beta-NiS, (11-20) face, thickness t = 18.8 Å | optB86b-vdW | WF: 5.41 eV
alpha-cristobalite GeO2 (space group P41212), (001) surface, 5.4 Å film | PBEsol | calculated energy gap: 2.20 eV [observed: bulk GeO2 (rutile, P42/mnm): band gap 4.6 eV (single crystal, spectroscopic ellipsometry)]
MoSTe (space group Cm), two-dimensional (2D) nanosheet, 1L nanosheet | rVV10 (remark: doubtful) | hole effective mass (harmonic mean over directions): 1.209 mₑ
WTiTeSe₃, two-dimensional (2D) nanosheet | PBEsol | mean density of states in a window of roughly ±0.4 eV centred on E_F: 0.592 states/eV per atom | mixing energy relative to isostructural WTiTe₄ and WTiSe₄ sheets: -4.110 meV per atom
TiTaC₂ (space group R-3m), (10-10) face, thickness t = 4.5 Å | PBEsol | avg. NN distance r_NN: 2.029 angstrom | film thickness measured between the outermost atomic centers: 3.406 angstrom | smallest interatomic separation: 1.997 angstrom
Ge₂NPO (space group Cc), (010) face, thickness t = 12.4 Å | AM05 | E_vac − E_VBM: 5.50 eV
CdI2-type SnSe₂, two-dimensional (2D) nanosheet, 1L nanosheet | HSEsol | calculated energy gap: 1.38 eV [observed: bulk SnSe2 (P-3m1): band gap 1.0 eV]
L10 PtPd (space group P4/mmm), (001) biaxial strain, ε_∥ = -0.5% | PBEsol | a-axis length: 2.738 angstrom | unit-cell parameter c: 3.917 angstrom
SiO₂ (space group C222₁), (110) face, thickness t = 4.3 Å | r2SCAN | avg. NN distance r_NN: 1.622 angstrom | film thickness measured between the outermost atomic centers: 2.231 angstrom | smallest interatomic separation: 1.603 angstrom
Sn₄S₅Se₃ (space group P3m1), bromine at the selenium position (site 3 of 3), Br doping level: 11.1% | vdW-DF-C09 (remark: doubtful) | total spin moment m_s of the cell: 0.000 μ_B | maximum local spin moment: 0.000 μ_B
rock salt TiN, (001) face, thickness t = 8.3 Å | rev-vdW-DF2 | mean density of states in a window of roughly ±0.2 eV centred on E_F: 0.533 states/eV per atom
TiMoC (space group P3m1) | r2SCAN+rVV10 | mean density of states in a window of roughly ±0.2 eV centred on E_F: 0.469 states/eV per atom | mean magnitude of the group velocity on the Fermi surface: 2.088 10⁵ m/s
HfTiGe₂Si₂ (space group F222), (110) face, thickness t = 8.7 Å | r2SCAN+SOC | WF: 4.02 eV
ZrTiO₄ (space group Pmn2₁), (100) face, thickness t = 3.9 Å | HSE03 | calculated energy gap: 5.66 eV [observed: bulk ZrTiO4 (alloy, Pbcn): band gap 3.65 eV (diffuse reflectance at room temperature)]
beta-Si3N4 (space group P63/m), (0001) surface, 7.3 Å film | PBE | calculated energy gap: 1.83 eV [observed: bulk Si3N4 (amorphous): band gap 5.0 eV (approximate value)]
Si₃Ge₂C₃ (space group Fmm2), (110) face, thickness t = 7.1 Å | PBEsol | surface energy: 1.76 J m⁻²
C15 CaPt₂ (space group Fd-3m), neutral interstitial boron, supercell of 24 atoms | PBE | mean density of states in a window of roughly ±0.4 eV centred on E_F: 0.543 states/eV per atom
beta-Sn₃N₄ (space group P6₃/m), (0001) face, thickness t = 5.2 Å | HSEsol | E_vac − E_VBM: 6.42 eV [observed: Sn3N4 (Fd-3m): ionisation energy 5.9 eV (film)]
LaYCl6 (space group P-6) | LDA (remark: doubtful) | conduction-band effective mass: 3.00 mₑ
CdO (space group F-43m), neutral native cadmium interstitial, 32-site supercell, μ_O at the O-rich limit | SevenNet-l3i5 (machine-learned potential) | E_form: 4.14 eV
Ti2NbRu3 (space group Cmmm) | PBEsol | formation energy per atom: -0.56 eV per atom
SnGe₅Si₂ (space group P3m1), thallium at the tin position, substituted fraction x = 1/4 | PBE | mean density of states in a window of roughly ±0.4 eV centred on E_F: 0.102 states/eV per atom
SnSiGe₂ (space group P-4m2), gallium at the tin position, Ga doping level: 25% | r2SCAN | a-axis length: 4.056 angstrom | unit-cell parameter c: 5.851 angstrom | average distance from the impurity site to the 4 nearest atoms: 2.465 angstrom | relative change in volume per atom: -2.758 %
Sc₂YAlSi₄O₁₄ (space group C2) | r2SCAN | avg. distance from Y to its 6 NNs: 2.226 angstrom | avg. distance from Al to its 6 NNs: 1.968 angstrom
In₃Ga₃S₂Se₄ (space group Cm) | PBEsol+D3(BJ) | conduction-band effective mass: 0.10 mₑ
LaY3N4 (space group Pm-3m) | r2SCAN | ΔH_mix relative to LaN (Fm-3m) and YN (Fm-3m): 76.31 meV per atom
Sr2CaF6 (space group P-3m1), (11-20) surface, 3.9 Å film | LDA | calculated energy gap: 6.01 eV
VBC (space group P-6m2) | LDA | volume: 7.3 Å³/atom
Si₃GeC₄, two-dimensional (2D) nanosheet | PET-MAD-S 1.6 (machine-learned potential) (remark: doubtful: the cell and its end members may not have kept one structure) | mixing energy relative to isostructural SiC and GeC sheets: 2.011 meV per atom
Ta₃NbS₇Se (space group P3m1), iodine at the selenium position, substituted fraction x = 1/4 | optB88-vdW (remark: doubtful: it includes the strain energy of another functional's geometry) | ΔE_sub: -0.08 eV
Fe₃Co (space group Pmma), (100) face, thickness t = 4.0 Å | PBEsol | mean density of states in a window of roughly ±0.2 eV centred on E_F: 1.091 states/eV per atom | spin polarization around the Fermi energy: -50.08 % | maximum local spin moment: 2.712 μ_B
Na3AuS2 (space group R-3c), Zn substituting for Au, 1 in 4 | PBEsol | a-axis length: 7.647 angstrom | unit-cell parameter c: 16.67 angstrom | relative change in volume per atom: 1.738 %